Simulation summary

DFT (r2SCAN) predicts that a neutral N vacancy (3-fold site) in Hf3N2O3 (space group Cmc21) (32-atom cell, from the pure elements) has a formation energy E_f of 5.00 eV.

PET-OMat-S (machine-learned potential) gives CoIr2Sc (space group C2/m) a modulus of rigidity (Hill average) of 90.23 GPa, a Young's modulus (Voigt–Reuss–Hill average) of 237.1 GPa, a c11 of 282.6 GPa, a c12 of 168.2 GPa, a c13 of 181.7 GPa and a c33 of 279.9 GPa.

DFT (r2SCAN) gives Mg on the Ti site (Mg_Ti) (site 2 of 2) in Ni3Ti-type Pd3Ti (substitution level 1/12) a unit cell dimension a of 5.517 Å, a lattice constant c of 8.969 Å, a mean dopant–neighbour distance over the 12 closest atoms of 2.792 Å and a ΔV_atom/V_atom of 0.151 %.

DFT (r2SCAN) gives Ba2PdO3 (space group Immm) a unit cell dimension a of 3.844 Å, a unit-cell parameter b of 4.104 Å, a lattice constant c of 13.31 Å, a theoretical density of 6.784 g cm⁻³, a mean distance to the closest neighbouring atom of 2.257 Å and an average distance d_avg from Ba to the 7 nearest atoms of 2.768 Å. Measurements on it find a = 3.836, b = 4.08, c = 13.335 Å (diffraction, on the paper's own axes).

DFT (r2SCAN) predicts that C on the O site (C_O) (site 4 of 4) in Al2O5Si (space group Pnnm) (substitution level 1/20) has an energy of substitution of 9.05 eV.

r2SCAN+D3(BJ) predicts that Ge3S4Se4Sn (space group P222) has a harmonic mean of the directional hole effective masses of 2.842 m₀ and a mixing energy relative to SnSSe and GeSSe in the Pccm structure of 8.767 meV/atom.

DFT (r2SCAN) gives BaNi2Cu3 (space group Cmcm) a unit cell dimension a of 10.16 Å, a unit-cell parameter b of 7.947 Å and a lattice constant c of 4.896 Å.

hybrid DFT (HSE06) gives BrClFr5I3 (space group Cm) a volume per atom of 57.1 A^3/atom.

PBEsol+SOC gives the InPt2U2(100) surface (space group P4/mbm) (3.8 Å thick film) (remark: not the ground state) a net magnetic moment μ of 0.88 μB/atom.

PBEsol+DMFT predicts that 1T-vanadium disulfide has a highest long-lived on-site d-electron moment in the paramagnetic (PM) phase of 0.456 Bohr magnetons and a maximum short-time (τ = 0) d-shell moment of 1.843 Bohr magnetons.

DFT (PBEsol) gives Al2NiTb (space group Cmcm) a calculated energy gap of 0.00 eV.

DFT (r2SCAN) predicts that Mg on the vanadium site (Mg_V) in layered perovskite O4Sr2V (substitution level 1/5) has a unit cell dimension a of 3.827 Å, a lattice constant c of 12.60 Å, a mean dopant–neighbour distance over the 6 closest atoms of 2.040 Å and a ΔV_atom/V_atom of 0.875 %.

SevenNet-0 (machine-learned potential) predicts that Zr on the Hf site (Zr_Hf) (site 2 of 4) in Hf4S3Se4Te (space group P3m1) (substitution level 1/12) (remark: doubtful: it includes the strain energy of another functional's geometry) has an energy of substitution of 0.16 eV.

r2SCAN+SOC gives the (110) surface of Ta9Nb2 (space group C2/m) (8.9 Å film) a density of states within about 0.2 eV of the Fermi energy of 1.167 states/eV per atom.

DFT (r2SCAN) gives Au2Ca4Sr (space group P21/m) a min. internuclear distance of 2.989 Å.

DFT (r2SCAN) gives the HgMgS2(010) surface (space group Cm) (10.3 Å thick film) an electron affinity (EA) of 4.20 eV.

DFT (r2SCAN) gives Zn on the Fe site (Zn_Fe) in Al3FeSi2 (space group Pbcn) (substitution level 1/4) a density of states within about 0.4 eV of the Fermi energy of 0.272 states/eV per atom.

MS-PBEl gives Y substituting for Ru in B2 TiRu (space group Pm-3m) (1 in 16) a density of states within about 0.4 eV of the Fermi energy of 0.450 states/eV per atom.

HISS gives the AsCaLaSe(11-20) surface (space group R3m) (10.7 Å thick film) a calculated energy gap of 1.37 eV.

hybrid DFT (HSE06) predicts that alpha-BaO8P2Zr has a unit cell dimension a of 8.658 Å, a unit-cell parameter b of 5.319 Å and a lattice constant c of 7.919 Å. Measurements on BaO8P2Zr (C2/m) find a = 8.563, b = 5.308, c = 7.896 Å (298 K, powder X-ray diffraction, on the paper's own axes).

DFT (LDA) gives the In3Pt2(0001) surface (space group P-3m1) (5.5 Å thick film) an E_vac − EF of 4.50 eV.

MACE-MPA-0 (machine-learned potential) gives the potassium nitrite(001) surface (space group P21/c) (13.4 Å thick film) a surface energy γ of 0.14 J m⁻².

DFT (PBEsol) gives Pb4S2Se3Sn (space group Cm) (remark: doubtful: it relaxed to a cell whose proportions differ from the given one's by over 8%) a c44 of 49.60 GPa, a polycrystalline Poisson's ratio ν (Hill average) of 0.264, an aggregate compressional wave velocity VP of 3.561 km s⁻¹, a S-wave velocity of the polycrystalline material of 2.017 km s⁻¹ and a Debye temperature (elastic) of 223.0 K.

SevenNet-0 (machine-learned potential) gives AuMn4N2Ni (space group P-6m2) a c44 of 31.69 GPa, a polycrystalline Poisson's ratio ν (Hill average) of 0.365, an aggregate compressional wave velocity VP of 4.319 km s⁻¹, a S-wave velocity of the polycrystalline material of 1.990 km s⁻¹ and a Debye temperature (elastic) of 295.1 K.

PET-MAD-S 1.6 (machine-learned potential) gives BeZn3S4 (space group P-43m) a volume per atom of 18.2 A^3/atom.

rVV10 predicts that a neutral Mo-on-Te antisite defect (Mo_Te) (site 1 of 3) in Mo4S5Te3 (space group Pm) (supercell size: 24 atoms, reference: pure elements) has a formation energy E_f of 4.08 eV.

DFT (LDA) gives a nanosheet of Bi2Te3-type indium(III) telluride (3-layer-thick film) (remark: doubtful) a density of states within about 0.2 eV of the Fermi energy of 0.425 states/eV per atom.

DFT (r2SCAN) predicts that the BaIn2Ir(11-20) surface (space group R3m) (9.3 Å thick film) has a density of states within about 0.2 eV of the Fermi energy of 0.775 states/eV per atom.

PBEsol+DMFT gives Al2Ni3Pt3 (space group Fmmm) a calculated energy gap of 0.00 eV.

hybrid DFT (HSE06) predicts that the (101) surface of Sr2La4Sn3O2 (space group I4/mmm) (14.5 Å film) has a calculated energy gap of 0.00 eV.

DFT (r2SCAN) predicts that the Ni7W6(10-11) surface (space group R-3m) (4.0 Å thick film) has a mean distance to the closest neighbouring atom of 2.416 Å, a separation of the film's two opposite outermost atomic planes of 3.145 Å and a min. internuclear distance of 2.333 Å.

DFT (LDA) predicts that As on the P site (As_P) in lithium zinc phosphate (space group I-4) (substitution level 1/5) (remark: doubtful: it includes the strain energy of another functional's geometry) has an energy of substitution of 4.64 eV.